Computed values

- chalcopyrite copper aluminium disulphide, [100], [001] shear strain component = +4.5%: r2SCAN theoretical band gap 2.27 eV [observed: unstrained CuAlS2 (I-42d): band gap 3.5 eV (optical absorption and thermoreflectance)]
- cubic Na₃ReH₆ (Fm3̄m): r2SCAN atomic volume 11.5 Å³/atom
- monoclinic Ti₂NbVO₈ (P2/m): PBEsol+DMFT largest paramagnetic-state d-shell local moment at long times 1.910 μ_B, max. instantaneous d moment 2.151 μ_B
- tetragonal In₂AlAs₃ (I4/mmm): MACE-MPA-0 (machine-learned potential) atomic volume 21.9 Å³/atom
- rhombohedral BaSiF₆ (barium fluosilicate) (R3̄): PET-MAD-S 1.6 (machine-learned potential) atomic volume 13.5 Å³/atom [observed: BaSiF6 (R-3m): volume 13.08 Å³/atom (diffraction)]
- tetragonal Ti₂Nb₂MoNi (P4mm), (110) in-plane biaxial strain of +1.5%: HSE06 theoretical band gap 0.00 eV
- V2Ta4C3N3 (P3m1): PBEsol second-order elastic constant C33 812.1 GPa, second-order elastic constant C44 152.7 GPa, VRH Poisson's ratio 0.256, longitudinal sound speed in the polycrystalline material 6.882 km/s, aggregate shear-wave velocity V_S 3.941 km/s, Debye temperature Θ_D from the average sound velocity 600.1 K
- tetragonal Ru₂NiAl₃ (P4/mmm), [001] axis strained uniaxially by -0.8%: MS-B86bl atomic volume 12.9 Å³/atom
- rhombohedral CsErO₂ (R3̄m): MACE-MPA-0 (machine-learned potential) shear modulus (VRH average) 46.27 GPa, aggregate Young's modulus Y (VRH) 116.4 GPa, second-order elastic constant C11 182.0 GPa, second-order elastic constant C12 53.81 GPa, second-order elastic constant C13 31.02 GPa, second-order elastic constant C33 137.5 GPa
- triclinic Pb₅GeO₈ (P1̄), (001) in-plane biaxial strain of +1%: r²SCAN+rVV10 strain-induced change in total energy 1.283 meV per atom, average in-plane stress (tensile positive) 1.460 GPa
- monoclinic VReSe₃Te (Pm), (001) in-plane biaxial strain of -1%: mTASK mean density of states in a window of roughly ±0.2 eV centred on E_F 0.206 states/eV per atom
- MgPb3Sn2Se6 (P3m1), +1% uniaxial strain along [11-20]: SevenNet-l3i5 (machine-learned potential) strain-induced change in total energy 0.376 meV per atom, σ (uniaxial, tension positive) 0.433 GPa
- TeS2 (P63/mmc): HSE06+D3(BJ) theoretical band gap 0.60 eV
- cubic CSe₂ (carbon diselenide) (Pa3̄), under 2 GPa: HSE06+D3 theoretical band gap 2.96 eV
- tetragonal Sr₂CdAl₇ (P4̄m2): MACE-MPA-0 (machine-learned potential) atomic volume 22.6 Å³/atom
- tetragonal Co₂AuCuN (P4/mmm): BEEF-vdW (remark: not the ground state) atomic volume 11.8 Å³/atom